Calculated properties

compound, space group, system, experiment, functional, remark, calculated Eg (direct) [eV]
CsLuHf2O6, Amm2, pressurized to 1.5 GPa, -, B3LYP, -, 6.389
YTaO4, P-4m2, pressurized to 6 GPa, "YTaO4 (C2/c) at ambient pressure: optical gap = 5.0 eV (single crystal, absorption edge from Tauc plots of polarized transmittance)", HSE06@PBE, -, 4.756
Pb2SeTe, P4mm, uniaxial strain ε = -1% along [001], "unstrained PbSe0.5Te0.5 (alloy, Fm-3m): band gap = 0.3 eV (300 K, optical gap)", HSE06@PBE, -, 0.578
rock-salt AgCl, -, -, "smallest direct gap = 5.15 eV (single crystal, direct transition at zone centre)", PBEsol, -, 3.200
GaSbSeTe2, -, "freestanding sheet, constrained to the InSbSeTe2 lattice", -, WC, -, 0.887
Pb2ZrTiO6, I4/m, -, -, PBE, -, 2.241
Be3MgO4, I-42m, under biaxial strain of -1.5% in the (100) plane, -, PBE0, -, 8.549
Si3Ge3N8, Pm, under biaxial strain of +2.4% in the (001) plane, -, PBE0@PBE, -, 5.123
anatase (TiO2), -, pressurized to 9 GPa, "TiO2 (anatase, I41/amd) at ambient pressure: smallest direct gap = 3.5 eV", GW (G₀W₀@PBE), -, 4.013
Mg3SSe2, Imm2, -, -, PBEsol, -, 2.644
BaSrZrTiO6, Pmmm, -, -, HSE03, -, 3.680
high quartz (SiO2), -, -, "SiO2 (P42/mnm): optical gap = 8.75 eV (single crystal, 290 K, optical absorption threshold)", HSE06@PBE, -, 7.638
GeS, -, freestanding sheet, -, WC, -, 1.455
Ge2BiSb3Se8, Cm, -, -, vdW-DF2, -, 0.331
CdZn3O4, Cm, -, "CdZn3O4 (alloy, P63mc): band gap = 2.46 eV (film, near-band-edge luminescence)", WC, -, 0.264
CdI2-type SnSe2, -, under biaxial strain of -1.2% in the (0001) plane, "unstrained SnSe2 (CdI2 type, P-3m1): smallest direct gap = 1.62 eV (single crystal, 300 K, forbidden direct transitions, optical absorption edge)", PBE+D3(BJ), -, 1.137
Si5GeN8, Pm, +1.5% biaxial strain in the (001) plane, -, GFN1-xTB (tight binding), -, 3.959
In2SeS, P-6m2, +2% biaxial strain in the (0001) plane, -, r2SCAN+rVV10, -, 0.596
BiSbTe3, C2/m, -, -, PBE, doubtful: the gap is so narrow that the bands may be crossed or inverted, 0.041
Sr3Mo2O9, R-3c, -, -, HSE06@PBE, -, 4.683
Si2GeO6, C222, -0.8% uniaxial strain along [100], -, HSE06@PBE, -, 6.438
HfZrO4, I-4m2, -, -, optB88-vdW, -, 4.148
ZnSn2O3, -, sheet, -, PBE, -, 2.170
willemite-II Si3N4, -, -, "Si3N4 (γ, spinel, Fd-3m): band gap = 5.05 eV (direct)", HSE06, -, 5.723